DFT results

MnFePd<sub>6</sub> (Fm-3m, cubic), under biaxial strain of +3% in the (001) plane; DFT (PBEsol) (remark: doubtful); spin polarization near the Fermi level -25.58 %
FeNiB (Ima2, orthorhombic); DFT (PBE); calculated band-gap energy 0.00 eV
tetragonal PbTiO<sub>3</sub>, under biaxial strain of -1% in the (001) plane; DFT (PBEsol); perpendicular strain ε<sub>⊥</sub> along the (001) normal 3.520 %
CsMoO3 (Pm-3m); DFT (PBE); calculated band-gap energy 0.00 eV
NbMoReWS<sub>8</sub> (Pmm2, orthorhombic), under biaxial strain of -1% in the (010) plane; r²SCAN+D3(BJ); unit-cell edge length a 3.204 Å; unit-cell edge length b 11.98 Å; lattice parameter c 5.492 Å; crystal density 6.420 g/cm3; ⟨d<sub>NN</sub>⟩ 2.396 Å; distance from tungsten to the closest atom in its first coordination shell 2.406 Å
WMo<sub>3</sub>S<sub>6</sub>Se<sub>2</sub> (Cm, monoclinic); GFN1-xTB (tight binding) (remark: doubtful: it relaxed to a cell whose proportions differ from the given one's by over 8%; without LO-TO splitting); top zone-centre optical mode 414 cm-1
cubic diamond (C), under biaxial strain of -0.5% in the (001) plane; PBE+D4; electron band mass 0.40 m0; vs observed: unstrained C (diamond, Fd-3m): electron mass 0.386 m_e (single crystal, conductivity, time-resolved cyclotron resonance)
Cs2CrVF10 (Pmc21); PBE+U; unit-cell edge length a 5.759 Å; unit-cell edge length b 8.202 Å; lattice parameter c 11.12 Å
Ca<sub>2</sub>ZrPbO<sub>6</sub> (P4/mmm, tetragonal); DFT (PBEsol) (remark: doubtful); harmonic average of the effective mass of holes over crystal directions 0.623 m0
PbC<sub>2</sub>O<sub>4</sub> (P-1, triclinic), under biaxial strain of +0.5% in the (001) plane; rev-vdW-DF2; distance from C to its farthest first-shell neighbor 1.277 Å; perpendicular strain ε<sub>⊥</sub> along the (001) normal -0.550 %
Ag<sub>3</sub>Cu<sub>3</sub>SnSb (Pmm2, orthorhombic); revTPSS; electronic DOS in a window of about ±0.2 eV centered on the Fermi energy 0.215 states/eV per atom
HfWO<sub>5</sub> (Pc, monoclinic); DFT (PBE); average volume per atom 14.2 Å^3/atom
In<sub>3</sub>AlSb<sub>4</sub> (Pm, monoclinic); r2SCAN meta-GGA; calculated direct band gap 0.449 eV
Cu<sub>3</sub>Al (Pmmn, orthorhombic), under biaxial strain of -0.5% in the (010) plane; DFT (PBE); average volume per atom 12.5 Å^3/atom
Mn2P2O7 (P21/c), +0.8% biaxial strain in the (001) plane; DFT-LDA (remark: not the ground state); unit-cell edge length a 4.540 Å; unit-cell edge length b 10.20 Å; lattice parameter c 5.247 Å; crystal density 3.911 g/cm3; ⟨d<sub>NN</sub>⟩ 1.633 Å; distance from manganese to the closest atom in its first coordination shell 2.084 Å; vs observed: unstrained Mn2P2O7 (C2/m): density 3.71 g/cm³
BaLaSn<sub>2</sub>O<sub>6</sub> (R32, rhombohedral), P = 6 GPa; DFT (PBE); unit-cell edge length a 5.930 Å; lattice parameter c 14.28 Å; crystal density 6.982 g/cm3; ⟨d<sub>NN</sub>⟩ 2.207 Å; distance from barium to the closest atom in its first coordination shell 2.640 Å; distance from Ba to its farthest first-shell neighbor 2.640 Å
Er<sub>2</sub>Mn<sub>11</sub>Co<sub>6</sub>C<sub>3</sub> (R-3m, rhombohedral); DFT (PBE); ΔE<sub>f</sub> -0.04 eV per atom
MoSSe (P-6m2, hexagonal), +1% uniaxial deformation along [0001], cell otherwise fixed; SevenNet-l3i5+D3(BJ) (machine-learned potential); lowest zone-centre optic mode frequency (negative when imaginary) 14.83 cm-1
K2TaSbO6 (P4/mmm), +3% uniaxial strain along [110]; rSCAN; electron band mass 0.25 m0
MnFe3 (R-3m), +0.5% biaxial strain in the (11-20) plane; PET-OMat-S (machine-learned potential); average volume per atom 11.3 Å^3/atom
MnPdPtNi<sub>9</sub> (P4mm, tetragonal); MACE-MPA-0 (machine-learned potential); lowest zone-centre optic mode frequency (negative when imaginary) 86.99 cm-1
SiO2 (P6222), +0.8% biaxial strain in the (10-10) plane; MACE-MPA-0 (machine-learned potential); average volume per atom 14.1 Å^3/atom; vs observed: unstrained SiO2 (P6222): volume 13.23 Å³/atom (diffraction)
FeAg3 (Pmm2); PET-OMat-S (machine-learned potential); average volume per atom 16.5 Å^3/atom
SiGe (P3m1), +3.6% biaxial strain in the (0001) plane; DFT (PBEsol); unit-cell edge length a 4.071 Å; lattice parameter c 9.485 Å; crystal density 3.686 g/cm3; ⟨d<sub>NN</sub>⟩ 2.413 Å; distance from silicon to the closest atom in its first coordination shell 2.406 Å; distance from Si to its farthest first-shell neighbor 2.466 Å
Al<sub>3</sub>Ti<sub>2</sub>N<sub>3</sub>O<sub>4</sub> (I-4m2, tetragonal), P = 8 GPa; r2SCAN meta-GGA; electronic DOS in a window of about ±0.4 eV centered on the Fermi energy 0.304 states/eV per atom
B2 MnAu (Pm-3m), -1.5% biaxial strain in the (111) plane; SevenNet-l3i5 (machine-learned potential); strain energy 4.249 meV per atom; mean in-plane stress σ<sub>∥</sub> (positive = tensile) -2.652 GPa
HgBrI (P-4m2, tetragonal); DFT-LDA; harmonic average of the effective mass of holes over crystal directions 0.408 m0
Ga<sub>6</sub>P<sub>5</sub>As (P3m1, trigonal); PBE+D3; harmonic average of the effective mass of holes over crystal directions 0.203 m0
GdMo<sub>2</sub>Co<sub>10</sub> (Immm, orthorhombic); PBE+U; largest local magnetic moment (spin contribution) 7.010 μB
Mg<sub>2</sub>Pd (P6<sub>2</sub>22, hexagonal); PW91; electronic DOS in a window of about ±0.4 eV centered on the Fermi energy 0.350 states/eV per atom
AlInPSb (Pmm2, orthorhombic); DFT (PBEsol) (remark: without LO-TO splitting); top zone-centre optical mode 367 cm-1
α-PbO2-type SnO2 (Pbcn), -2% biaxial strain in the (010) plane; DFT (PBEsol); static relative permittivity 12.7; vs observed: unstrained SnO2 (P42/mnm): static permittivity 9 (ceramic)